ZrTiO4 (P-4m2)
functional: PBEsol
remark: doubtful
electron effective mass m*: 0.99 m_0

Al (I-43d)
functional: PBEsol
calculated band-gap energy: 0.00 eV
expt.: Al (Fm-3m): band gap = 0 eV (a metal, no gap)

MgCo3O4 (Amm2)
functional: rigid-ion Morse (force field)
remark: not the ground state
average volume per atom: 12.5 Å^3/atom

tetragonal C2CrNTi2 (I4mm, tetragonal)
functional: PET-OMat-S (machine-learned potential)
elastic stiffness coefficient c44: 132.5 GPa

monoclinic ordered Sc0.8Ga0.2N (C2/m, monoclinic)
functional: HSE06
calculated band-gap energy: 1.50 eV

hexagonal HfRe2 (P6_3/mmc, hexagonal)
functional: WC
mean density of states in a window of roughly ±0.4 eV centred on EF: 0.854 states/eV per atom

NiAs-type MoN, ε_[1-100] = -1%, uniaxial
functional: PBE
average volume per atom: 10.0 Å^3/atom
expt.: unstrained MoN (P63mc): volume = 10.01 Å³/atom (diffraction)

R-phase BiFeO3, at 7.5 GPa
functional: PBEsol
maximum local spin moment: 3.279 Bohr magnetons
expt.: BiFeO3 (rhombohedrally distorted perovskite, R3c) at ambient pressure: ordered moment = 4.11 μB (single crystal, for Fe)

Cd2STe (P3m1), +2% biaxial strain in the (0001) plane
functional: PBEsol
softest optical mode frequency at q = 0 (negative if unstable): 32.39 cm-1

cubic O3PbV (Pm-3m, cubic), at the lattice parameters of PbSbO3
functional: LDA
net magnetic moment μ: 0.20 μB/atom

IrZr (Pm-3m)
functional: MACE-MPA-0 (machine-learned potential)
average volume per atom: 18.3 Å^3/atom
expt.: volume = 18.26 Å³/atom (diffraction)

NiRu2 (P-3m1)
functional: r2SCAN
mean density of states in a window of roughly ±0.2 eV centred on EF: 1.359 states/eV per atom

CuI2O2Sr2, freestanding sheet, biaxially strained in plane by +0.5%
functional: PBE+D3(BJ)
vacuum work function: 5.97 eV

rhombohedral InO4ScZn (R3m, rhombohedral), under +1.5% shear between [0001] and [1-100]
functional: PBE
calculated band-gap energy: 1.72 eV

Co2Ni3Si10 (Immm), +2.4% uniaxial strain along [010]
functional: optB88-vdW
mean density of states in a window of roughly ±0.4 eV centred on EF: 0.174 states/eV per atom

tetragonal GaSb (I-4m2, tetragonal), ε_[110] = -2.25%, uniaxial
functional: PBEsol
remark: doubtful
total energy per atom referenced to zero strain: 4.652 meV atom⁻¹